We ran DFT (PBE) on PaNi2B2C [I4/mmm] (compare: mixture) and found that its V_atom (PBE) is 10.96 Å³/atom and its ΔEf (PBE) is -0.509 eV atom⁻¹.
We ran DFT (PBE) on AlB2-type tantalum diboride (compare: elements) and found that its V_atom (PBE) is 9.22 Å³/atom and its ΔEf (PBE) is -0.653 eV atom⁻¹. In the lab, TaB2 (P6/mmm) shows a volume of 8.81 Å³/atom (diffraction) and a formation enthalpy of -209.2 kJ/mol (hexagonal, 298 K).
We ran DFT (PBE) on ordered PbHf0.5Ti0.5O3 [R3m] (compare: mixture) and found that its V_atom (PBE) is 13.67 Å³/atom and its ΔEf (PBE) is -2.386 eV atom⁻¹.
When HgTi4TaF4 [R3m] (compare: mixture) is calculated with DFT (PBE), the V_atom (PBE) is 17.42 Å³/atom and the ΔEf (PBE) is -1.767 eV atom⁻¹.
When o-LuFeO3 (compare: mixture) is calculated with DFT (PBE), the V_atom (PBE) is 11.14 Å³/atom, the ΔEf (PBE) is -2.368 eV atom⁻¹ and the max. atomic moment μ_max (PBE) is 3.53 Bohr magnetons. In the lab, LuFeO3 (Pnma) shows a volume of 10.94 Å³/atom (diffraction).
When HfIrSi [P-62m] (compare: structure) is calculated with DFT (PBE), the V_atom (PBE) is 15.89 Å³/atom and the ΔEf (PBE) is -1.045 eV atom⁻¹.
When WNiP [P-62m] (compare: mixture) is calculated with DFT (PBE), the V_atom (PBE) is 12.44 Å³/atom and the ΔEf (PBE) is -0.362 eV atom⁻¹.
We ran DFT (PBE) on CaIr4Zn2Ge2 [I4/mmm] (compare: mixture) and found that its V_atom (PBE) is 16.35 Å³/atom and its ΔEf (PBE) is -0.399 eV atom⁻¹.
When ε-titanium hydride [I4/mmm] (compare: elements) is calculated with DFT (PBE), the V_atom (PBE) is 7.18 Å³/atom and the ΔEf (PBE) is -0.494 eV atom⁻¹. In experiments on TiH2 (I4/mmm), the volume is 7.25 Å³/atom (diffraction) and the formation enthalpy is -144.3 kJ/mol (298.15 K).
When TaRhP [Pnma] (compare: mixture) is calculated with DFT (PBE), the V_atom (PBE) is 14.30 Å³/atom and the ΔEf (PBE) is -0.809 eV atom⁻¹.
We ran DFT (PBE) on Ni3SiSe [P2_1/m] (compare: mixture) and found that its V_atom (PBE) is 14.52 Å³/atom, its ΔEf (PBE) is -0.410 eV atom⁻¹ and its max. atomic moment μ_max (PBE) is 0.00 Bohr magnetons.
When NiScAsO6 [P312] (compare: mixture) is calculated with DFT (PBE), the V_atom (PBE) is 10.36 Å³/atom and the ΔEf (PBE) is -1.685 eV atom⁻¹.
When PtBrCl [P-1] (compare: mixture) is calculated with DFT (PBE), the V_atom (PBE) is 31.03 Å³/atom and the ΔEf (PBE) is -0.319 eV atom⁻¹.
When Y3Au3Sb4 [I-43d] (compare: elements) is calculated with DFT (PBE), the V_atom (PBE) is 24.62 Å³/atom and the ΔEf (PBE) is -0.836 eV atom⁻¹. Experiment gives it a volume of 23.66 Å³/atom (diffraction).
When Ba2Fe(CN)6 [P-3] (compare: mixture) is calculated with DFT (PBE), the V_atom (PBE) is 19.72 Å³/atom and the ΔEf (PBE) is -0.351 eV atom⁻¹.
When ZrCuSiP [P4/nmm] (compare: mixture) is calculated with DFT (PBE), the V_atom (PBE) is 15.33 Å³/atom and the ΔEf (PBE) is -0.743 eV atom⁻¹.